Simulation summary

V₂GaC in P6₃/mmc, #194, +3% biaxial strain in the (0001) plane by MS-PBEl -> electronic DOS in a window of about ±0.2 eV centered on the Fermi energy 0.606 states/eV per atom, E(ε) − E(0) 17.33 meV atom⁻¹, average of the two in-plane principal stresses (tension taken as positive) 7.450 GPa
TaRh₂B₄ in Immm, #71, +1.5% uniaxial strain along [001], other dimensions held by r²SCAN+D3(BJ)+SOC -> electronic DOS in a window of about ±0.2 eV centered on the Fermi energy 0.211 states/eV per atom, E(ε) − E(0) 3.723 meV atom⁻¹, uniaxial stress σ (positive in tension) 8.478 GPa
D03 Fe₃Ga, at 6 GPa by DFT-HSE06 -> electronic DOS in a window of about ±0.2 eV centered on the Fermi energy 0.454 states/eV per atom, spin polarization P close to the Fermi level -51.87 %, largest atomic spin magnetic moment 3.125 μB [experimental value: Fe3Ga (Fm-3m) at ambient pressure: ordered moment 2.18 μB (for Fe, 298 K, site D)]
δ′-Ti₂N, -2% biaxial strain in the (100) plane by SOGGA11 -> electronic DOS in a window of about ±0.2 eV centered on the Fermi energy 0.454 states/eV per atom, E(ε) − E(0) 12.48 meV atom⁻¹, average of the two in-plane principal stresses (tension taken as positive) -7.562 GPa
Ta₃Li₂ in I4/mmm, #139, on the lattice of Ta3Cu2 by DFT-r2SCAN -> electronic DOS in a window of about ±0.2 eV centered on the Fermi energy 0.573 states/eV per atom
ZrTiTe4 in P2/m, -1% uniaxial strain along [001] by HSE03+SOC (remark: doubtful) -> electronic DOS in a window of about ±0.2 eV centered on the Fermi energy 0.236 states/eV per atom
ScTiRh in P6̄2m, #189 by DFT-HSE06 -> electronic DOS in a window of about ±0.2 eV centered on the Fermi energy 0.855 states/eV per atom
Heusler TiCo₂Al, +2% uniaxial strain along [110] by DFT-HSE06 (remark: doubtful) -> electronic DOS in a window of about ±0.2 eV centered on the Fermi energy 0.219 states/eV per atom, spin polarization P close to the Fermi level 84.26 %, largest atomic spin magnetic moment 1.147 μB [experimental value: unstrained TiCo2Al (Fm-3m): ordered moment 0.35 μB (for Co)]
Ba₂GeAl in R3m, #160 by DFT-HSE06 -> electronic DOS in a window of about ±0.2 eV centered on the Fermi energy 0.585 states/eV per atom, mean carrier speed at the Fermi energy 3.915 10⁵ m/s
GeMo₃C₃Sn in Amm2, #38 by SCAN -> electronic DOS in a window of about ±0.2 eV centered on the Fermi energy 0.324 states/eV per atom
Ta₃Cr in Pm3̄n, #223 by PBEsol+SOC -> electronic DOS in a window of about ±0.2 eV centered on the Fermi energy 0.958 states/eV per atom, largest atomic spin magnetic moment 1.539 μB, maximum absolute site-resolved orbital moment m_orb 0.096 μB
SrAuSi in P63/mmc by TM -> electronic DOS in a window of about ±0.2 eV centered on the Fermi energy 0.707 states/eV per atom
TiWPtAl₃ in Amm2, #38 by GAM -> electronic DOS in a window of about ±0.2 eV centered on the Fermi energy 0.430 states/eV per atom
La₅LuIn₂N₂ in I4/mmm, #139 by r²SCAN+SOC -> electronic DOS in a window of about ±0.2 eV centered on the Fermi energy 0.470 states/eV per atom
BaRhGe3 in I4mm by MS2 -> electronic DOS in a window of about ±0.2 eV centered on the Fermi energy 0.375 states/eV per atom
PtZn₂In in I4̄m2, #119 by DFT-r2SCAN -> electronic DOS in a window of about ±0.2 eV centered on the Fermi energy 0.155 states/eV per atom, mean carrier speed at the Fermi energy 12.16 10⁵ m/s, direction-averaged Drude plasma frequency 6.433 eV, ħω_p,ab 7.004 eV, Drude ħω_p (c-axis component) 5.103 eV, ρ0λ averaged over transport directions 15.36 10⁻¹⁶ Ω m²
RuSe₂ in P4₂/mnm, #136 by WC -> electronic DOS in a window of about ±0.2 eV centered on the Fermi energy 0.514 states/eV per atom
ZrNbVW in F4̄3m, #216, on the lattice of TiNbVW by mBEEF -> electronic DOS in a window of about ±0.2 eV centered on the Fermi energy 1.287 states/eV per atom, mean carrier speed at the Fermi energy 4.649 10⁵ m/s
AgInSb₂ in Pmm2, #25 by DFT-r2SCAN -> electronic DOS in a window of about ±0.2 eV centered on the Fermi energy 0.486 states/eV per atom, mean carrier speed at the Fermi energy 8.192 10⁵ m/s
TiPt₄Al in Cmmm, #65, +3% biaxial strain in the (001) plane by LAK -> electronic DOS in a window of about ±0.2 eV centered on the Fermi energy 0.389 states/eV per atom
W₃TiC₂Si₂ in P3m1, #156 by DFT-HSE06 -> electronic DOS in a window of about ±0.2 eV centered on the Fermi energy 0.322 states/eV per atom
ZnRh₂ in Fd3̄m, #227, on the lattice of MgRh2 by DFT-PBEsol (remark: doubtful) -> electronic DOS in a window of about ±0.2 eV centered on the Fermi energy 1.207 states/eV per atom
full-Heusler VRu₂Si, at 7.5 GPa by DFT (LDA) (remark: not the ground state) -> electronic DOS in a window of about ±0.2 eV centered on the Fermi energy 1.084 states/eV per atom, mean carrier speed at the Fermi energy 1.908 10⁵ m/s, spin polarization P close to the Fermi level 23.73 %, largest atomic spin magnetic moment 0.318 μB
VMo₃ in Immm, #71 by DFT (LDA) -> electronic DOS in a window of about ±0.2 eV centered on the Fermi energy 0.510 states/eV per atom, mean carrier speed at the Fermi energy 6.764 10⁵ m/s
InSc in P4/mmm, #123 by DFT-r2SCAN -> electronic DOS in a window of about ±0.2 eV centered on the Fermi energy 0.873 states/eV per atom, mean carrier speed at the Fermi energy 3.136 10⁵ m/s
WRuIrCo in Pmmm, #47 by r²SCAN+rVV10 -> electronic DOS in a window of about ±0.2 eV centered on the Fermi energy 0.434 states/eV per atom, mean carrier speed at the Fermi energy 5.276 10⁵ m/s, direction-averaged Drude plasma frequency 5.314 eV, ρ0λ averaged over transport directions 11.26 10⁻¹⁶ Ω m²
ordered Mn₃In₀.₅Ga₀.₅C in Fm3̄m, #225, +1% uniaxial strain along [001] by AM05 -> electronic DOS in a window of about ±0.2 eV centered on the Fermi energy 1.076 states/eV per atom, spin polarization P close to the Fermi level -10.67 %, largest atomic spin magnetic moment 2.787 μB
Zr₂InN in R3̄m, #166 by r²SCAN-L -> electronic DOS in a window of about ±0.2 eV centered on the Fermi energy 0.449 states/eV per atom, mean carrier speed at the Fermi energy 3.769 10⁵ m/s
CaMg₂Pd₃ in P4/mmm, #123, on the lattice of CaMg2Ag3 by DFT (LDA) -> electronic DOS in a window of about ±0.2 eV centered on the Fermi energy 0.416 states/eV per atom
Ir₂PdLi₃ in Cmmm, #65 by r²SCAN+rVV10 -> electronic DOS in a window of about ±0.2 eV centered on the Fermi energy 0.765 states/eV per atom
TaAlB in Cmcm by vdW-DF2 -> electronic DOS in a window of about ±0.2 eV centered on the Fermi energy 0.335 states/eV per atom
WO₂ in Fm3̄m, #225 by DFT-PBEsol -> electronic DOS in a window of about ±0.2 eV centered on the Fermi energy 1.419 states/eV per atom, mean carrier speed at the Fermi energy 2.094 10⁵ m/s, GH 45.57 GPa, isotropic Young's modulus in the Voigt–Reuss–Hill (VRH) scheme 130.7 GPa, elastic constant C11 351.4 GPa, elastic constant C12 316.1 GPa